{"formula": "AgCNO", "sg": "Cmcm, #63", "xc": "DD-r²SCANH+SOC", "theoretical band gap [eV]": 4.1, "experimental value": "optical gap = 4.0 eV (optical)"}
{"formula": "Al₃Cu₄PtRu₂", "sg": "P3m1, #156", "xc": "BEEF-vdW", "density of states within about 0.2 eV of the Fermi energy [states/eV per atom]": 0.779}
{"formula": "CdPb₃Se₄", "sg": "Amm2, #38", "case": "at 3 GPa", "xc": "r²SCAN+rVV10", "unit-cell edge length a [Å]": 8.612, "b-axis length [Å]": 4.075, "cell length c [Å]": 11.71, "mass density [g/cm^3]": 8.481, "mean NN distance [Å]": 2.787, "minimum first-shell distance around Se [Å]": 2.660}
{"formula": "F₆KSb", "sg": "R-3, #148", "case": "on the lattice of KUF6", "xc": "DFT-PBEsol", "incompressibility [GPa]": 7}
{"formula": "CuAuLi8", "sg": "I41/a", "case": "+0.5% biaxial strain in the (001) plane", "xc": "optPBE-vdW", "density of states within about 0.4 eV of the Fermi energy [states/eV per atom]": 0.374}
{"formula": "Ca₂Ni₂O₅", "sg": "P4/mmm, #123", "case": "+2.4% biaxial strain in the (110) plane", "xc": "SG4", "theoretical band gap [eV]": 0.0}
{"formula": "InGa2TeSe2", "case": "sheet, +3% uniaxial strain in its plane, at right angles to a shortest lattice vector, other dimensions held", "xc": "SCAN", "conduction-band effective mass [m_0]": 0.16}
{"formula": "Cu₂IrNi", "sg": "I4/mmm, #139", "case": "-1.6% biaxial strain in the (100) plane", "xc": "DFT-PBEsol", "density of states within about 0.2 eV of the Fermi energy [states/eV per atom]": 1.524, "Fermi velocity averaged over the Fermi surface [10⁵ m/s]": 1.857, "spin polarization around the Fermi energy [%]": -32.82, "max. atomic spin moment m_s [Bohr magnetons]": 0.367, "ΔE vs. the undeformed cell [meV per atom]": 3.076, "mean in-plane stress σ_∥ (positive = tensile) [GPa]": -2.754}